## Cu2WS4, two-dimensional (2D) nanosheet
DFT-r2SCAN results
remark: without LO-TO splitting
highest-frequency Γ mode without LO–TO splitting: 459 cm⁻¹

## Mg3Se2S (Imm2)
DFT-PBE results
remark: without LO-TO splitting
highest-frequency Γ mode without LO–TO splitting: 320 cm⁻¹

## AgAlSSe (R3m), -1.5% biaxial strain in the (0001) plane
PET-OMAD-S+D3(BJ) (machine-learned potential) results
remark: without LO-TO splitting
highest-frequency Γ mode without LO–TO splitting: 541 cm⁻¹

## WSe2, two-dimensional (2D) nanosheet
DFT-PBEsol results
remark: without LO-TO splitting
highest-frequency Γ mode without LO–TO splitting: 309 cm⁻¹

## TiSiO4 (Pnc2)
SevenNet-l3i5 (machine-learned potential) results
remark: without LO-TO splitting
highest-frequency Γ mode without LO–TO splitting: 819 cm⁻¹

## SnSi3 (R3m)
SevenNet-0 (machine-learned potential) results
remark: without LO-TO splitting
highest-frequency Γ mode without LO–TO splitting: 398 cm⁻¹

## CaF2 (Fm-3m), -1.5% uniaxial strain along [110]
DFT-PBE results
remark: without LO-TO splitting
highest-frequency Γ mode without LO–TO splitting: 309 cm⁻¹
measured: unstrained CaF2 (fluorite, Fm-3m): highest zone-centre phonon 323 cm⁻¹ (single crystal, 300 K, Raman spectroscopy)

## PdCd2 (I4/mcm)
SevenNet-0 (machine-learned potential) results
remark: without LO-TO splitting
highest-frequency Γ mode without LO–TO splitting: 185 cm⁻¹

## Ag3ScF2Cl4 (I4/mmm)
PET-MAD-S 1.6 (machine-learned potential) results
remark: without LO-TO splitting
highest-frequency Γ mode without LO–TO splitting: 582 cm⁻¹

## ordered In0.25Ga0.25Al0.5P (P3m1), +3% biaxial strain in the (0001) plane
DFT-r2SCAN results
remark: without LO-TO splitting
highest-frequency Γ mode without LO–TO splitting: 437 cm⁻¹

## Sc2InAl2N5 (R-3m), +2% uniaxial strain along [0001]
DFT-r2SCAN results
remark: without LO-TO splitting
highest-frequency Γ mode without LO–TO splitting: 724 cm⁻¹

## ordered Cd0.5Hg0.5Te (P3m1), -3% uniaxial strain along [11-20]
DFT-r2SCAN results
remark: without LO-TO splitting
highest-frequency Γ mode without LO–TO splitting: 143 cm⁻¹

## ordered Zr0.5Ti0.5Si (Pmn21)
PET-OMAD-S (machine-learned potential) results
remark: without LO-TO splitting
highest-frequency Γ mode without LO–TO splitting: 426 cm⁻¹

## Ta2IrCo5 (Amm2)
DFT-PBEsol results
remark: without LO-TO splitting
highest-frequency Γ mode without LO–TO splitting: 291 cm⁻¹

## 2H-SiC (P63mc), -0.75% biaxial strain in the (0001) plane
DFT-PBE results
remark: without LO-TO splitting
highest-frequency Γ mode without LO–TO splitting: 819 cm⁻¹
measured: unstrained SiC (3-layer polytype, F-43m): highest zone-centre phonon 795 cm⁻¹ (Raman)

## Zr2SnTiO8 (I-42m)
MACE-MPA-0 (machine-learned potential) results
remark: without LO-TO splitting
highest-frequency Γ mode without LO–TO splitting: 706 cm⁻¹

## ordered KCl0.5Br0.5 (R-3m), +3% uniaxial strain along [11-20], other dimensions held
SevenNet-l3i5+D3(BJ) (machine-learned potential) results
remark: without LO-TO splitting
highest-frequency Γ mode without LO–TO splitting: 141 cm⁻¹

## Cu2Fe2PAs (P4mm)
PET-OMat-S (machine-learned potential) results
remark: without LO-TO splitting
highest-frequency Γ mode without LO–TO splitting: 394 cm⁻¹

## Ni3Hg2Ga (P4/mmm)
MACE-MPA-0 (machine-learned potential) results
remark: without LO-TO splitting
highest-frequency Γ mode without LO–TO splitting: 184 cm⁻¹

## Li3PS4 (I-42m), -1% uniaxial strain along [110]
DFT-PBEsol results
remark: without LO-TO splitting
highest-frequency Γ mode without LO–TO splitting: 531 cm⁻¹

## ordered Sn0.5Ge0.25Si0.25O2 (P2/m)
r2SCAN+D3(BJ) results
remark: without LO-TO splitting
highest-frequency Γ mode without LO–TO splitting: 875 cm⁻¹

## ordered MnS0.5Se0.5 (R-3m), +3% biaxial strain in the (0001) plane
DFT-PBEsol results
remark: without LO-TO splitting
highest-frequency Γ mode without LO–TO splitting: 239 cm⁻¹

## ordered Mg0.2Zn0.8S0.2Se0.8 (Imm2)
PET-MAD-S 1.6+D3(BJ) (machine-learned potential) results
remark: without LO-TO splitting
highest-frequency Γ mode without LO–TO splitting: 371 cm⁻¹

## TeSe (P3221)
DFT (LDA) results
remark: without LO-TO splitting
highest-frequency Γ mode without LO–TO splitting: 184 cm⁻¹